{"compound": "monoclinic Mo2S3Se", "space_group": "No. 6", "system": "sheet, 1 layer", "method": "HSE06+D3", "calculated minimum direct band gap [eV]": 2.225}
{"compound": "tetragonal Co2Cu2Ni3", "space_group": "No. 107", "method": "SOGGA", "remark": "doubtful: it includes the strain energy of another functional's geometry", "formation energy per atom [eV per atom]": 0.0}
{"compound": "hexagonal RuSiZn2 (10-10)", "space_group": "No. 194", "system": "6.9 Å film", "method": "BEEF-vdW", "WF [eV]": 4.4}
{"compound": "trigonal AlInPt4Y2 (10-10)", "space_group": "No. 164", "system": "11.5 Å film", "method": "PET-MAD-S 1.6 (machine-learned potential)", "surface energy γ [J/m2]": 1.8}
{"compound": "monoclinic ScSe2 (001)", "space_group": "No. 12", "system": "20.9 Å film", "method": "r²SCAN+rVV10", "IP [eV]": 5.3}
{"compound": "rhombohedral In3N2P", "space_group": "No. 146", "system": "Al_In center (site 3 of 4), 1 in 12", "method": "DFT (PBEsol)", "calculated E_gap (HOMO-LUMO) [eV]": 0.000}
{"compound": "monoclinic As8Mo2NbTa", "space_group": "No. 6", "method": "mBEEF", "remark": "doubtful: it includes the strain energy of another functional's geometry", "formation energy per atom [eV per atom]": -0.4}
{"compound": "orthorhombic Ir2Pt", "space_group": "No. 63", "system": "Co_Pt center, 1 in 12", "method": "r2SCAN meta-GGA", "ΔE_sub [eV]": -0.3}
{"compound": "tetragonal Cu3Ti5", "space_group": "No. 123", "system": "Nb_Ti center (site 2 of 3), 1 in 20", "method": "r2SCAN meta-GGA", "electronic DOS in a window of about ±0.4 eV centered on the Fermi energy [states/eV per atom]": 0.871}
{"compound": "monoclinic germanium monoselenide", "space_group": "No. 12", "expt.": "GeSe (orthorhombic, Pnma): band gap 1.14 eV (single crystal)", "method": "HLE17", "calculated E_g [eV]": 0.4}
{"compound": "tetragonal CaHfIr (100)", "space_group": "No. 129", "system": "11.2 Å film", "method": "r2SCAN meta-GGA", "WF [eV]": 3.3}
{"compound": "rhombohedral FeK2O6Ru", "space_group": "No. 160", "method": "r2SCAN meta-GGA", "electronic DOS in a window of about ±0.4 eV centered on the Fermi energy [states/eV per atom]": 0.203, "spin polarization near E_F [%]": 8.00, "maximum local spin moment [Bohr magnetons]": 1.707}
{"compound": "LaAu2AgAl2", "space_group": "P-3m1", "system": "(11-20) surface, 11.0 Å film", "method": "PET-OMAD-S (machine-learned potential)", "surface energy γ [J/m2]": 1.1}
{"compound": "monoclinic Hf2S3Se", "space_group": "No. 6", "method": "HSE06+D3", "a [Å]": 8.790, "b [Å]": 3.646, "unit-cell edge length c [Å]": 8.797, "mass density [g/cc]": 6.271, "mean nearest-neighbour distance [Å]": 2.546, "conventional unit-cell parameter β [°]": 91.75}
{"compound": "ZrMo3C2N2", "space_group": "C2/m", "method": "PET-OMat-S (machine-learned potential)", "bulk modulus B_0 [GPa]": 280}
{"compound": "hexagonal Se6TaTe2W3", "space_group": "No. 187", "method": "rVV10", "electronic DOS in a window of about ±0.4 eV centered on the Fermi energy [states/eV per atom]": 0.238}
{"compound": "Th3P4-type trizirconium tetranitride", "system": "Br_N center, 1 in 16", "method": "r²SCAN+rVV10", "ΔE_sub [eV]": 5.6}
{"compound": "roterbärite (BiCuPdSe3)", "system": "(010) surface, 7.9 Å film", "method": "HSE06 hybrid DFT", "IP [eV]": 5.7}
{"compound": "tetragonal zirconium titanate (100)", "space_group": "No. 113", "system": "4.7 Å film", "method": "rigid-ion Morse (force field)", "surface energy γ [J/m2]": 2.1}
{"compound": "trigonal Ni5Pt (10-10)", "space_group": "No. 164", "system": "8.9 Å film", "method": "r2SCAN meta-GGA", "WF [eV]": 4.8}
{"compound": "V4CrIr5", "space_group": "P4/mmm", "method": "HSE06 hybrid DFT", "remark": "doubtful: it includes the strain energy of another functional's geometry", "formation energy per atom [eV per atom]": -0.4}
{"compound": "Fe5Pt2PdNi2", "space_group": "Pmmm", "method": "r2SCAN meta-GGA", "net magnetic moment μ [Bohr magnetons per atom]": 1.7}
{"compound": "Ta2CoNi5Al4", "space_group": "I4/mmm", "method": "r2SCAN meta-GGA", "volume [Å3/atom]": 12}
{"compound": "SrGa6", "space_group": "P4/nbm", "system": "(101) surface, 9.5 Å film", "method": "HISS", "calculated E_g [eV]": 0.0}